Calculated properties

DFT (r2SCAN) run on MgNi5 (Cmmm) finished: mean atomic volume = 11.3 A^3/atom
DFT (r2SCAN) run on Zn₅In₂TeSe₇ (Cm, #8) finished: mean atomic volume = 25.5 A^3/atom
DFT (r2SCAN) run on Cd₃MnS₂Se₂ (C2/m, #12) finished: mean atomic volume = 21.0 A^3/atom
DFT (PBEsol) run on Fe₂Pt₂PdNi (Cm, #8) finished: mean atomic volume = 13.2 A^3/atom
MACE-MPA-0 (machine-learned potential) run on SnPbGe6Se6Te2 (Pm) finished: mean atomic volume = 26.1 A^3/atom
MACE-MPA-0 (machine-learned potential) run on Ti₅Co₇ (P3̄m1, #164) finished: mean atomic volume = 12.9 A^3/atom
DFT (PBEsol) run on CSiGe2 (Pmn21) finished: mean atomic volume = 16.2 A^3/atom
DFT (r2SCAN) run on TaReSi (P6̄2m, #189) finished: mean atomic volume = 14.7 A^3/atom
HSE06+D3 run on Zr₂N₂ClI (Pmm2, #25) finished: mean atomic volume = 22.4 A^3/atom
MACE-MPA-0+D3(BJ) (machine-learned potential) run on CdSeO₄ (Pmn2₁, #31) finished: mean atomic volume = 13.7 A^3/atom
hybrid DFT (HSE06) run on Sc₂PSe (Pmmn, #59) finished: mean atomic volume = 19.4 A^3/atom
r2SCAN+rVV10 run on CsRbMgFeH₆ (P3m1, #156) finished: mean atomic volume = 15.3 A^3/atom
DFT (PBEsol) run on LaPdGa (P6̄2m, #189) finished: mean atomic volume = 20.9 A^3/atom
DFT (PBEsol) run on TiPt (Pnma) finished: mean atomic volume = 15.2 A^3/atom [observed: TiPt (Pm-3m): volume = 16.26 Å³/atom (diffraction)]
rigid-ion Morse (force field) run on CaGeO₃ (R3̄, #148) finished: mean atomic volume = 11.6 A^3/atom [observed: CaGeO3 (Pnma): volume = 10.32 Å³/atom (diffraction)]
PET-MAD-S 1.6 (machine-learned potential) run on VNiGe (Pnma, #62) finished: mean atomic volume = 12.8 A^3/atom
rev-vdW-DF2 run on HfZr₄PtS₁₂ (C2/m, #12) finished: mean atomic volume = 21.9 A^3/atom
EAM (force field) run on β-Ti finished: mean atomic volume = 17.8 A^3/atom [observed: volume = 17.68 Å³/atom (298 K, diffraction)]
DFT (r2SCAN) run on NaAgCd2In2S6 (Pm) finished: mean atomic volume = 25.6 A^3/atom
DFT (r2SCAN) run on Y₄As₂PSb (Cmmm, #65) finished: mean atomic volume = 25.5 A^3/atom
Stillinger-Weber (force field) run on Cd2Hg2Te3S (P1) finished: mean atomic volume = 31.4 A^3/atom
DFT (r2SCAN) run on ZrSnGeSiO₈ (Pm, #6) finished: mean atomic volume = 10.5 A^3/atom
DFT (r2SCAN) run on Fe₂CoPt₃ (Cmmm, #65) finished: mean atomic volume = 13.7 A^3/atom
rigid-ion Morse (force field) run on Ba₅CaO₆ (C2/m, #12) finished: mean atomic volume = 19.5 A^3/atom